At the r2SCAN+rVV10 with HSE06 band edges level, a tin atom occupying an indium lattice site in InCuTe$_{2}$ in I-42d shows a number of unpaired electrons in the +1 charge state of 0.00, a number of unpaired electrons in the 0 charge state of 1 and a number of unpaired electrons in the -1 charge state of 0.00.

According to r²SCAN, ReSi in P2$_{1}$3 has a mean atomic volume of 14 Å³ per atom. Experiment gives ReSi (P213) a volume of 13.61 Å³/atom (diffraction).

According to HSE, a pair made of a carbon atom occupying a nitrogen lattice site and a gallium-site vacancy in wurtzite GaN in P6$_{3}$mc (remark: C_N–v_Ga(+2) can rearrange into a lower defect; C_N–v_Ga(0) can rearrange into a lower defect; C_N–v_Ga can rearrange into a lower defect) has an ε(+2/0) − E$_{v}$ of 1.65 eV and an E$_{c}$ − ε(+2/0) of 1.55 eV.

According to r2SCAN+rVV10, the (010) surface of Ba7TeSe5 in Cmcm (ending in half a plane of Ba over 2 Ba and Te) has a vacuum work function of 3.2 eV.